We ran GGA-PBEsol on IrSrPb2O6 (Fm-3m) (at 6 GPa) and found that its V/N is 14.2 A^3/atom.
When Co2Fe (P-6m2) (+2.4% biaxial strain in the (0001) plane) is calculated with PET-OMat-S (machine-learned potential), the V/N is 10.8 A^3/atom.
When AgAu2Co (Pmm2) (+1.5% biaxial strain in the (001) plane) is calculated with EAM (force field), the V/N is 15.7 A^3/atom.
When BaSr2Sn3O6 (C2) is calculated with revPBE, the V/N is 19.6 A^3/atom.
We ran GGA-PBE on MnMgOS (Cm) (+1.2% uniaxial strain along [100]) and found that its V/N is 14.1 A^3/atom.
We ran GGA-PBEsol on La2Na2Si3O10 (I4/mmm) (-2.4% biaxial strain in the (001) plane) and found that its V/N is 10.4 A^3/atom.
When IrCoRu2Si8 (R3m) (at 6 GPa) is calculated with PET-MAD-S 1.6 (machine-learned potential), the V/N is 14.0 A^3/atom.
In experiments on Mg2SiO4 (Pnma), the volume is 10.37 Å³/atom (diffraction). We ran SevenNet-l3i5 (machine-learned potential) on Mg2SiO4 (P-3m1) (started as P-3m1) and found that its V/N is 10.8 A^3/atom.
We ran PET-MAD-S 1.6 (machine-learned potential) on AlGaBN3 (P3m1) (at 6 GPa) and found that its V/N is 9.0 A^3/atom.
When LaAlSe3 (I-4m2) is calculated with GGA-PBEsol, the V/N is 29.1 A^3/atom.
When IrV2ZrSi4 (Pm) is calculated with PET-OMat-S (machine-learned potential), the V/N is 14.5 A^3/atom.
We ran r²SCAN on HfZnO3 (R3c) and found that its V/N is 11.5 A^3/atom.
Measurements on unstrained Ag3Sb (Pmm2) find a volume of 18.69 Å³/atom (diffraction). We ran GGA-PBEsol on Ag3Sb (P-6m2) (+2% biaxial strain in the (0001) plane) and found that its V/N is 19.6 A^3/atom.
When CoMnSrAs2 (I-4m2) (-1.6% biaxial strain in the (001) plane) is calculated with MACE-MPA-0 (machine-learned potential), the V/N is 18.9 A^3/atom.
We ran optB88-vdW on Ga2NP (P-4m2) (-1.2% uniaxial strain along [100]) and found that its V/N is 15.8 A^3/atom.
In the lab, unstrained HfO2 (P21/c) shows a volume of 11.53 Å³/atom (diffraction). We ran PET-OMat-S (machine-learned potential) on m-HfO2 (-1% biaxial strain in the (001) plane) and found that its V/N is 11.5 A^3/atom.
Experimentally, IrO2 (P42/mnm) has a volume of 10.68 Å³/atom (diffraction). We ran CHGNet 0.3.0 (machine-learned potential) on rutile-type IrO2 and found that its V/N is 11.0 A^3/atom.
Experiment gives unstrained SiC (R3m) a volume of 10.33 Å³/atom (diffraction). We ran GFN1-xTB (tight binding) on 4H-SiC (P63mc) (-1.6% biaxial strain in the (0001) plane) and found that its V/N is 11.0 A^3/atom.
We ran GGA-PBE on PdPt2Ni9 (P4/mmm) and found that its V/N is 12.2 A^3/atom.
When Zr2TiSSe5 (Cm) (-1% uniaxial strain along [010]) is calculated with r2SCAN+D3(BJ), the V/N is 23.7 A^3/atom.
When ZrTa2N3 (P-6) is calculated with GGA-PBE, the V/N is 12.1 A^3/atom.
When unstrained BiAgS2 (P-3m1) is measured, the volume is 22.79 Å³/atom (diffraction). When BiAgS2 (R-3m) (+2.4% uniaxial strain along [11-20]) is calculated with GGA-PBEsol, the V/N is 21.3 A^3/atom.
We ran LDA on Y2ScInN4 (P2/m) (-0.8% biaxial strain in the (001) plane) and found that its V/N is 12.7 A^3/atom.
We ran PBE+U on GeCr3MnO7 (P63) and found that its V/N is 11.2 A^3/atom.
In experiments on HAlO2 (Cmc21), the volume is 8.16 Å³/atom (diffraction). We ran PBE+D3(BJ) on HAlO2 (Cmc21) and found that its V/N is 8.0 A^3/atom.
When Li6In5Ga (P3m1) is calculated with GGA-PBE, the V/N is 19.6 A^3/atom.
In experiments on Ta2C (P-3m1), the volume is 13.77 Å³/atom (293 K, diffraction). We ran revPBE on anti-CdI2-type Ta2C and found that its V/N is 14.1 A^3/atom.
When SnGe2O6 (C2) (-2.4% biaxial strain in the (001) plane) is calculated with r²SCAN, the V/N is 14.2 A^3/atom.
We ran GGA-PBE on SnSiO4 (Cmmm) (-1.6% biaxial strain in the (100) plane) and found that its V/N is 10.0 A^3/atom.
When CdLaLiP2 (Pmmm) (at 10 GPa) is calculated with MACE-MPA-0 (machine-learned potential), the V/N is 18.0 A^3/atom.
We ran GGA-PBE on SnSi5C6 (P3m1) and found that its V/N is 11.4 A^3/atom.
When MoAsI (Pnma) (at 2 GPa) is calculated with PBE+D3(BJ), the V/N is 21.5 A^3/atom.